Simulation summary

When Cu(BF4)F2 (space group P21/c) is calculated with DFT-HSE06, the theoretical minimum direct energy gap is 2.62 eV.

We ran DFT-HSE06 on Li₂ZnSiSe₄ (space group No. 121) and found that its theoretical minimum direct energy gap is 3.00 eV and its theoretical band gap including spin-orbit coupling is 2.86 eV.

When Be₇H₁₂F₂ (space group No. 145) is calculated with DFT-HSE06, the theoretical minimum direct energy gap is 7.44 eV.

We ran DFT-HSE06 on AcAsS (space group No. 62) and found that its theoretical minimum direct energy gap is 1.00 eV and its theoretical band gap including spin-orbit coupling is 0.96 eV.

We ran DFT-PBEsol on CdSnF₄ (space group No. 52) and found that its theoretical minimum direct energy gap is 2.20 eV.

When Sr₃P₂H₄ (space group No. 166) is calculated with r2SCAN+rVV10, the theoretical minimum direct energy gap is 1.81 eV.

We ran PBE0 on AlCrTa2O8 (space group Cmm2) and found that its theoretical minimum direct energy gap is 5.09 eV, its density ρ is 7.46 g cm⁻³ and its energy above the convex hull of competing phases is 21 meV atom⁻¹.

We ran HSE06+D3 on SiI₃ (space group No. 62) and found that its theoretical minimum direct energy gap is 3.69 eV, its theoretical band gap including spin-orbit coupling is 3.47 eV, its density ρ is 4.34 g cm⁻³ and its energy above the convex hull of competing phases is -10 meV atom⁻¹.

When ZnAlPS (space group Pmn21) is calculated with DFT-HSE06, the theoretical minimum direct energy gap is 2.93 eV.

We ran r2SCAN0 on Sr₂LaAlO₅ (space group No. 5) and found that its theoretical minimum direct energy gap is 6.52 eV, its density ρ is 5.55 g cm⁻³ and its energy above the convex hull of competing phases is 44 meV atom⁻¹.

When ordered Sn₀.₂₅Ge₀.₅Si₀.₂₅ (space group No. 33) is calculated with DFT-HSE06, the theoretical minimum direct energy gap is 0.92 eV and the theoretical band gap including spin-orbit coupling is 0.81 eV.

When MgTa2O6 (P42/mnm) is measured, the band gap is 4.28 eV (absorption edge in optical transmission). We ran DFT-HSE06 on MgTa₂O₆ (space group No. 60) and found that its theoretical minimum direct energy gap is 5.89 eV.

We ran DFT-HSE06 on ZnNiO₃ (space group No. 148) and found that its theoretical minimum direct energy gap is 2.65 eV.

We ran DFT-HSE06 on Ta2Te2O11 (space group C2/c) and found that its theoretical minimum direct energy gap is 2.98 eV.

When RhHf₇V₇W₅O₄₈ (space group No. 1) is calculated with DFT-HSE06, the theoretical minimum direct energy gap is 3.54 eV.

When MgZn2S3 (space group Cmc21) is calculated with DFT-HSE06, the theoretical minimum direct energy gap is 3.78 eV, the density ρ is 3.33 g cm⁻³ and the energy above the convex hull of competing phases is 11 meV atom⁻¹.

We ran DFT-HSE06 on Cs3Ca2F7 (space group I4/mmm) and found that its theoretical minimum direct energy gap is 6.01 eV.

When Y3AlO6 (space group R-3) is calculated with DFT-HSE06, the theoretical minimum direct energy gap is 6.37 eV.

We ran DFT-HSE06 on Hg3ZnTe4 (space group I-42m) and found that its theoretical minimum direct energy gap is 0.47 eV and its theoretical band gap including spin-orbit coupling is 0.17 eV.

When CaGd₂BeAl₂Si₂O₁₂ (space group No. 142) is calculated with DFT-HSE06, the theoretical minimum direct energy gap is 5.37 eV, the density ρ is 5.27 g cm⁻³ and the energy above the convex hull of competing phases is 108 meV atom⁻¹.

Measurements on AlF3 (R-3c) find a band gap of 11.0 eV (approximate value). We ran DFT-HSE06 on AlF₃ (space group No. 11) and found that its theoretical minimum direct energy gap is 10.21 eV.

We ran DFT-HSE06 on Bi₅Ir₃Mo₁₂O₄₈ (space group No. 1) and found that its theoretical minimum direct energy gap is 3.03 eV.

We ran DFT-HSE06 on Ca₂HfTiO₆ (space group No. 14) and found that its theoretical minimum direct energy gap is 3.84 eV and its theoretical band gap including spin-orbit coupling is 3.81 eV.

We ran DFT-HSE06 on La₄Mg₃O₉ (space group No. 36) and found that its theoretical minimum direct energy gap is 5.07 eV, its density ρ is 5.88 g cm⁻³ and its energy above the convex hull of competing phases is 78 meV atom⁻¹.